Calculated properties

crystal  space group  case  measured  method  V/N [Å³/atom]
SnRbBr₃  R3c, #161  -  -  r2SCAN+rVV10  37
AcPrO₂Te  Cmcm, #63  -  -  DFT-r2SCAN  23
BiAgO₃  R3̄, #148  -  volume = 14.81 Å³/atom (diffraction)  DFT-r2SCAN  15
VPbS₂  P6₃/mmc, #194  -  -  DFT-r2SCAN  21
Na32PdO15  P4/mmm  -  -  DFT-r2SCAN  14
Ag₃CsSe₂  C2/m, #12  -  volume = 26.02 Å³/atom (diffraction)  r2SCAN+rVV10  26
IrRh  P4/mmm, #123  -  -  DFT-r2SCAN  14
K₄CsSbTe  P4/mmm, #123  -  -  r2SCAN+rVV10  42
Ga₃Hg₂Ag₃Se₈  P2, #3  -  -  r2SCAN+rVV10  25
BiSiTe3  R-3  -  -  r2SCAN+D4  34
Cs3AuCN2  Pmmm  -  -  r2SCAN+rVV10  30
Ba2OS  R-3m  -  -  r2SCAN+rVV10  26
WTa₂H₂  I4/mmm, #139  -  -  DFT-r2SCAN  12
SmB2C2  P4/mbm  -  -  DFT-r2SCAN  11
PtS  P4₂/m, #84  -  PtS (P42/mmc): volume = 18.36 Å³/atom (diffraction)  r2SCAN+D4  17
TaPbSe₂  P6̄m2, #187  -  volume = 23.96 Å³/atom (diffraction)  DFT-r2SCAN  23
Ag₃BaSb₂  C2/m, #12  -  -  DFT-r2SCAN  26
SnTi  P6₃/mmc, #194  NM calculation  -  DFT-r2SCAN  22
Pd₃Th₂Ge₄  Cmcm, #63  -  -  DFT-r2SCAN  20
Ac₃La₃B₂N₇  Cm, #8  -  -  r2SCAN+rVV10  17
RhLu₄I₅  C2/m, #12  -  -  r2SCAN+rVV10  32
Al₂Os₂LaB  P4/mmm, #123  -  -  DFT-r2SCAN  17
UB₂C  R3̄m, #166  -  -  DFT-r2SCAN  11
Bi2MgI2  R-3m  -  -  DFT-r2SCAN  39
RhLi₂F  R3̄m, #166  -  -  DFT-PBEsol  10
PtLi₂H₂  Immm, #71  -  -  DFT-r2SCAN  10
ZrHf₂S  P6̄m2, #187  -  -  DFT-r2SCAN  21
Ba₃PCl₃  Pm3̄m, #221  -  -  DFT-r2SCAN  37
In₂Se₃  C2/m, #12  -  In2Se3 (R-3m): volume = 27.85 Å³/atom (diffraction)  DFT-r2SCAN  28
β-ThSi₂  -  -  volume = 19.35 Å³/atom (diffraction)  r2SCAN+rVV10  20
TiZrN₂I₂  Pmm2, #25  -  -  r2SCAN+D4  23
RhPS  P2₁3, #198  -  -  DFT-r2SCAN  15